DFT results

Within DFT (r2SCAN), BiPtS [P213, No. 198] is found to have a compression modulus of 104 GPa.
Within r²SCAN+rVV10, Ca3Pd2Ga9 [Immm, No. 71] is found to have a net magnetization of 0.00 Bohr magnetons per atom.
Within DFT (r2SCAN), In5As3S3 [Pmm2] is found to have a theoretical density of 4.72 g/cc, an energy relative to the most stable decomposition products of 43 meV/atom and an E_coh per atom of 3.19 eV/atom.
Within DFT (r2SCAN), KInTe2 [I4/mcm, No. 140] is found to have a formation energy per atom of -0.89 eV/atom.
Within RPBE, the (011) surface of IrGe [Pnma] is found to have a DFT-RPBE adsorption energy E_ads of H of -0.36 eV, a RPBE-calculated adsorption energy E_ads for OH of -0.08 eV and a difference in adsorption energy (H minus OH) calculated with the RPBE functional of -0.28 eV.
Within DFT (r2SCAN), the (10-14) facet of Hf4NbN5 [R-3m, No. 166] is found to have a surface energy of 1.95 J m-2.
Within r²SCAN+rVV10, La4Zn2O [I4/mmm, No. 139] (remark: with most of the surface rearranged) is found to have an area-averaged γ of the equilibrium crystal shape (ECS) of 1.02 J m-2, a flatness of the crystal's equilibrium form of 1.09, an elongation of the Wulff shape of 1, an ECS sphericity of 0.97 and a formation energy of a 5 nm nanoparticle of -0.832 eV/atom.
Zr3Te2 [I4/mmm, No. 139] was studied in r²SCAN+rVV10, where its formation energy per atom equals -0.85 eV/atom.
tetragonal calcium acetylide was studied in B3LYP, where its calculated E_g^dir equals 4.39 eV, its theoretical density equals 2.15 g/cc and its energy relative to the most stable decomposition products equals 7 meV/atom. Experiment gives it a density of 2.22 g/cm³ (specific gravity).
Within DFT (r2SCAN), the (131) surface of Ti6CN5 [C2/m] is found to have an E_vac − E_F of 2.92 eV.
Within DFT (r2SCAN), CuHg2GaSe4 [I-4] is found to have a net magnetization of 0.00 Bohr magnetons per atom.
silicon(IV) sulfide [P21/c, No. 14] was studied in r²SCAN+rVV10, where its compression modulus equals 16 GPa.
CsDyS2 [P63/mmc, No. 194] was studied in r²SCAN+rVV10 (remark: 4f levels left out), where its calculated E_gap equals 2.48 eV.
Nb2ReB2 [P4/mbm, No. 127] was studied in DFT (r2SCAN), where its theoretical density equals 10.90 g/cc, its energy relative to the most stable decomposition products equals -36 meV/atom, its E_coh per atom equals 7.29 eV/atom and its total DOS at the Fermi energy equals 0.31 per eV per atom.
Within hybrid DFT (HSE06), AgCuI2 [I-42d, No. 122] is found to have a calculated E_gap of 2.41 eV.
Interstitial H in Cd5TeSe4 [P3m1] was studied in the study of a defect (r²SCAN+rVV10, against HSE06's band edges), where its defect formation energy at mid-gap under the most favorable growth conditions equals 1.70 eV.
zincblende gallium(III) arsenide was studied in HSE06 with spin-orbit coupling, where its calculated E_gap equals 1.33 eV. As measured, it has a band gap of 1.4 eV (300 K).
Co2MnGe [Fm-3m] was studied in DFT (r2SCAN), where its E_form of the lowest-energy stoichiometric antisite pair equals 1.04 eV.
Within DFT (r2SCAN), the (112) surface of Mn6AlSi [C2/m] is found to have a surface energy of 1.66 J m-2.
Sc2BC2 [I4/mmm, No. 139] was studied in r²SCAN+rVV10, where its cell volume per atom equals 11.8 Å³ per atom.
Within HSE06, as a correction to r²SCAN+rVV10, the (110) surface of Li2SnSiS4 [I-42m] (remark: a learned potential puts a cut that couldn't be used 0.06 J/m² lower; the crystal distorts in a learned potential) is found to have an ionisation potential at the HSE06 level of 5.67 eV and an E_vac − E_CBM (HSE06, most stable face) of 3.14 eV.
Within r²SCAN+rVV10, the (010) facet of KCuHfS3 [Cmcm, No. 63] (remark: about 2.1 eV more on a face of like energy) is found to have an electron affinity at the semilocal level of 1.31 eV and a semilocal ionization energy of 2.26 eV.
Sc31ZrAg32 [Im-3m] was studied in DFT (r2SCAN), where its modulus of rigidity (G) equals 32 GPa and its Young's modulus (Y) equals 86 GPa.
CuIn2Se3Br [P1, No. 1] was studied in DFT (r2SCAN), where its net magnetization equals 0.00 Bohr magnetons per atom.
Within G0W0 from r²SCAN, AlSb3O6 [Cmc21, No. 36] is found to have a calculated G₀W₀ quasiparticle band gap of 4.69 eV.
FeSb2O6 [P42/mnm, No. 136] was studied in DFT (r2SCAN), where its cell volume per atom equals 11.5 Å³ per atom.
dicobalt boride [I4/mcm, No. 140] was studied in DFT (r2SCAN), where its cell volume per atom equals 8.6 Å³ per atom. Experiment gives it a volume of 8.85 Å³/atom (diffraction).
Within DFT (r2SCAN), Ba2BiInO6 [Fm-3m, No. 225] is found to have a formation energy per atom of -2.14 eV/atom.
Within hybrid DFT (HSE06), GePN3 [P21, No. 4] is found to have a net magnetization of 0.00 Bohr magnetons per atom.
InSb2Se4 [R-3m, No. 166] was studied in RPBE (remark: on (0001)), where its EDL capacitance calculated with the RPBE functional equals 13.1 μF/cm² and its potential of zero charge (RPBE) equals -0.14 V.
The (130) facet of Ba2F5 [Ibam, No. 72] was studied in r²SCAN+rVV10, where its E_vac − E_F equals 6.74 eV.
Within revTPSS, Nb6IrGa [Pm-3, No. 200] is found to have a theoretical density of 10.10 g/cc and a total DOS at the Fermi energy of 0.95 per eV per atom.